Simulation summary

crystal  space group  theory  result  experiment
Sm$_2$Mn$_3$Sb$_4$S$_{12}$  C2/m  PBE+U  cell length a 20.206 Å; unit cell dimension b 3.907 Å; cell length c 15.009 Å; lattice parameter β 125.97 degrees  -
full-Heusler Co$_2$VGa  -  HSE06+D3  cell length a 5.669 Å  a = 5.783 Å (L2_1 cubic full Heusler, 300 K, powder XRD)
SrIn$_2$As$_2$  P6$_3$/mmc  LDA  cell length a 4.184 Å; cell length c 17.740 Å  a = 4.215, c = 18.067 Å (hexagonal)
Pb$_7$Bi$_4$Se$_{13}$  C2/m  PBE0  cell length a 14.194 Å; unit cell dimension b 4.246 Å; cell length c 23.905 Å; lattice parameter β 96.75 degrees  a = 13.991, b = 4.262, c = 23.432 Å (300 K, on the paper's own axes)